DFT results

1T-PtSe2 in P-3m1, sheared by +1.8% between the [1-100] and [11-20] axes; r²SCAN+D3(BJ); mean distance to the nearest neighbour 2.507 Å; shortest distance from Se to its first shell of neighbours 2.507 Å; longest distance from Se to its first shell of neighbours 2.521 Å
orthorhombic HLiTe in Pmc21; rev-vdW-DF2; hole mass (harmonic mean over directions) 0.512 m_e
trigonal Ag4CuIn5 in P3m1; PET-OMat-S (machine-learned potential); volume 21.0 Å³/atom
rhombohedral CdGeO3 in R-3c, at a pressure of 20 GPa; rSCAN; electron effective mass 0.24 m_e
orthorhombic CrIn2O8Te in Cmmm; PET-OMat-S (machine-learned potential) (remark: without LO-TO splitting); highest zone-center phonon 729 cm-1
tetragonal CuGa2LiTe4 in I-42m; PET-OMat-S (machine-learned potential); elastic constant C44 23.33 GPa; Poisson's ratio (Hill average) 0.288; longitudinal speed of sound in a polycrystal 3.464 km/s; transverse speed of sound in a polycrystal 1.891 km/s; elastic Debye temperature 204.0 K
hexagonal Al2Sr in P6/mmm; PET-OMAD-S (machine-learned potential) (remark: doubtful: it relaxed to a cell whose proportions differ from the given one's by over 8%); elastic constant C44 30.87 GPa; Poisson's ratio (Hill average) 0.203; longitudinal speed of sound in a polycrystal 4.712 km/s; transverse speed of sound in a polycrystal 2.877 km/s; elastic Debye temperature 317.1 K
LaFCl2 in P63/mmc, +0.8% biaxial strain in the (0001) plane; vdW-DF-C09 (remark: doubtful: it relaxed to a cell whose proportions differ from the given one's by over 8%); energy relative to the unstrained cell 1.529 meV/atom; mean in-plane stress, positive in tension 1.354 GPa
Ga4Se3S in P63mc, -2.4% uniaxial strain along [1-100]; r²SCAN+D3(BJ); hole mass (harmonic mean over directions) 0.369 m_e; energy relative to the unstrained cell 4.530 meV/atom; uniaxial stress, positive in tension -2.503 GPa
monoclinic Al6CuRu2 in C2/m, Immm site ordering; OFR2; density of states within about 0.4 eV of the Fermi level 0.479 states/eV per atom
Hf3Pt4 in I4/mmm, on the lattice of Ta3Pt4; DFT-r2SCAN; density of states within about 0.2 eV of the Fermi level 0.684 states/eV per atom
cubic CoLiMgPb in F-43m; DFT-PBEsol (remark: doubtful); magnetic moment 0.05 μB/atom
hexagonal GeIr in P63/mmc; optB88-vdW; formation energy -0.25 eV/atom [experiment: GeIr (Pnma): formation enthalpy = -66.2 kJ/mol, or -0.343 eV per atom (by direct synthesis calorimetry)]
tetragonal CaCoGe2Ni in I-4m2, -3% biaxial strain parallel to (001), zero out-of-plane strain; DFT-PBEsol; magnetic moment 0.00 μB/atom
CsSnBiBr6 in P312; PET-OMat-S (machine-learned potential); shear modulus (Hill average) 2.68 GPa; Young's modulus (Hill average) 7.29 GPa; elastic constant C11 16.13 GPa; elastic constant C12 11.02 GPa; elastic constant C13 6.26 GPa; elastic constant C33 7.64 GPa
cubic La2SbSe in Fd-3m; OFR2 (remark: doubtful: differences from other cells or methods may come from unequal k-meshes, smearings or other settings); density of states within about 0.4 eV of the Fermi level 0.470 states/eV per atom
monoclinic Hg4Mg4SSe6Te in Cm; DFT-PBEsol; formation energy -0.68 eV/atom
triclinic C7H9NO2S in P1, at a pressure of 1 GPa; DD-RSH-CAM; computed smallest direct gap 6.981 eV
orthorhombic Al7Cu2Pt5 in Cmmm; DFT-r2SCAN; lattice constant a 4.112 Å; lattice constant b 28.80 Å; lattice constant c 3.307 Å; density 10.95 g/cm³; mean distance to the nearest neighbour 2.617 Å; shortest distance from Cu to its first shell of neighbours 2.603 Å
tetragonal Ba2Sr2Zn in I4/mmm, [100] axis strained uniaxially by +1.5%; DFT-PBEsol; density of states within about 0.2 eV of the Fermi level 1.156 states/eV per atom; energy relative to the unstrained cell 0.628 meV/atom; uniaxial stress, positive in tension 0.387 GPa
rhombohedral HfSb2Sr in R-3m; MACE-MPA-0 (machine-learned potential); elastic constant C44 42.96 GPa; Poisson's ratio (Hill average) 0.248; longitudinal speed of sound in a polycrystal 3.662 km/s; transverse speed of sound in a polycrystal 2.119 km/s; elastic Debye temperature 224.6 K
rhombohedral Br3K in R-3m; MS2; volume 47.1 Å³/atom
CsFeI2Br in C2/m, spins up-up-down; PBEsol+U; computed band gap 0.60 eV
tetragonal Al5NbPtRu5 in I-4m2; DFT-HSE06; lowest optical phonon at the zone centre (negative if imaginary) 102.1 cm⁻¹